Computed values

MACE-MPA-0 (machine-learned potential) run on Cs1 In1 S2 (C2/c, #15) finished: ΔH_f = -0.9 eV per atom
HSE06 hybrid DFT run on Cu2 Mg1 Sn1 Te4 (I-4, #82) finished: calculated band gap E_g = 0.7 eV
rev-vdW-DF2 run on Al1 Au2 (P-62m, #189) finished: DOS near E_F (about ±0.2 eV) = 0.371 states/eV per atom
vdW-DF3-opt1 run on As1 Te2 (C2/m, #12) finished: softest optical mode frequency at q = 0 (negative if unstable) = 47.21 cm^-1
DFT (PBEsol) run on ordered Mg0.8Zn0.2S0.6Se0.4 (R3m, #160) finished: ΔH_f = -1.2 eV per atom
WC run on PbB2Se3S (C2) finished: mean atomic volume = 21 Å^3/atom
DFT (PBEsol) run on ordered In0.5Al0.5O (P6_3/mmc, #194) (remark: without LO-TO splitting) finished: ω_max(Γ) = 768 cm^-1
AM05 run on W3Cr5 (P4/mmm) finished: ΔH_f = 0.1 eV per atom
DFT (PBEsol) run on Li1 N1 Sr2 Te1 (P4/mmm, #123), lattice parameters set to LiCa2NTe values finished: calculated band gap E_g = 0.0 eV
r2SCAN meta-GGA run on Cu1 Mo2 Rh1 (Pmm2, #25) finished: mean atomic volume = 14 Å^3/atom
SevenNet-l3i5 (machine-learned potential) run on Ga1 Mg4 Zn3 (P4/mmm, #123) finished: shear modulus (VRH average) = 6.98 GPa, E_VRH = 19.96 GPa, elastic stiffness c11 = 51.27 GPa, elastic stiffness c12 = 46.30 GPa, elastic stiffness c13 = 46.96 GPa, elastic stiffness c33 = 47.94 GPa
HSE06+D3(BJ) run on C6H4ClNO2 (P1, #1), at p = 1 GPa finished: calculated band gap E_g = 4.2 eV
r2SCAN+D4 run on Cd1 S1 Se5 Zn5 (Pm, #6) (remark: doubtful: it includes the strain energy of another functional's geometry) finished: ΔH_f = -0.8 eV per atom
HSE06 hybrid DFT run on Ir1 V5 (Cmmm, #65) finished: ΔH_f = -0.4 eV per atom
r2SCAN meta-GGA run on scheelite-type yttrium orthovanadate, uniaxial [001] strain of +2% finished: mean atomic volume = 12 Å^3/atom [lab value: unstrained YVO4 (I41/amd): volume = 13.28 Å³/atom (diffraction)]
DFT (PBEsol) run on Ga1 La1 Mg1 Zn2 (I-4m2, #119) finished: ρ(300 K) = 29 uOhm cm